r2SCAN run on titanium dicarbide (TiC2) (P6/mmm, #191) finished: formation energy = 0.45 eV/atom
PBE run on TiNbGe (P3m1) finished: formation energy = -0.08 eV/atom
PET-OMAD-S (machine-learned potential) run on Ga2AlP3 (I-4m2) finished: formation energy = -0.46 eV/atom
PBEsol run on NbWC (R3m, #160) finished: formation energy = -0.26 eV/atom
WC run on Y3Mg2Tl (P-3m1) finished: formation energy = -0.25 eV/atom
r2SCAN run on YB6 (Pm-3m) finished: formation energy = -0.47 eV/atom
PBEsol+D3(BJ) run on Al2GaN2As (I-4m2, #119) (remark: doubtful: it includes the strain energy of another functional's geometry) finished: formation energy = -0.55 eV/atom
r²SCAN+SOC run on TaTiC (P3m1, #156) finished: formation energy = -0.73 eV/atom
r2SCAN run on Bi2CdO6 (P-31m, #162) (remark: doubtful: it includes the strain energy of another functional's geometry) finished: formation energy = -0.99 eV/atom
PBE+D3(BJ) run on magnesite (magnesium carbonate) (R-3c, #167) (remark: doubtful: it includes the strain energy of another functional's geometry) finished: formation energy = -2.01 eV/atom; vs measured: formation enthalpy -1112.9 kJ/mol, or -2.3069 eV/atom (298 K)
r2SCAN run on Al2TaTi (P4/mmm, #123) finished: formation energy = -0.37 eV/atom
LDA run on ordered Al0.75In0.25Sb (P-43m, #215) finished: formation energy = -0.14 eV/atom
PBE+D3(BJ) run on Zn3CaO4 (P-43m, #215) finished: formation energy = -1.93 eV/atom
AM05 run on AgTi (P4/nmm, #129) finished: formation energy = -0.08 eV/atom; vs measured: formation enthalpy -3.199 kJ/mol (powder, direct synthesis calorimetry)
r2SCAN run on V3Co (Pm-3n) finished: formation energy = -0.17 eV/atom
LDA run on tetragonal barium tungstate finished: formation energy = -2.98 eV/atom; vs measured: formation enthalpy -1703 kJ/mol (298 K)
PET-OMAD-S (machine-learned potential) run on WNbSi4 (P4/mmm, #123) finished: formation energy = -0.51 eV/atom
PET-OMAD-S (machine-learned potential) run on NbTaC (P3m1, #156) finished: formation energy = -0.60 eV/atom
PBEsol run on Ti3CN2 (P-3m1) finished: formation energy = -1.64 eV/atom
MACE-MPA-0 (machine-learned potential) run on fluorite-type silica finished: formation energy = -1.82 eV/atom; vs measured: SiO2 (alpha, P3121): formation enthalpy -910.94 kJ/mol (298 K)
PBE run on Ag2CuIn (P-6m2) (remark: doubtful: it includes the strain energy of another functional's geometry) finished: formation energy = 0.13 eV/atom
optB88-vdW run on Pt4LuY3Sb4 (P-43m, #215) (remark: doubtful: it includes the strain energy of another functional's geometry) finished: formation energy = -1.15 eV/atom
PBE run on Ga3RhLa (I4mm, #107) finished: formation energy = -0.71 eV/atom
PBEsol run on VZrGe2 (P4/mmm, #123) finished: formation energy = -0.26 eV/atom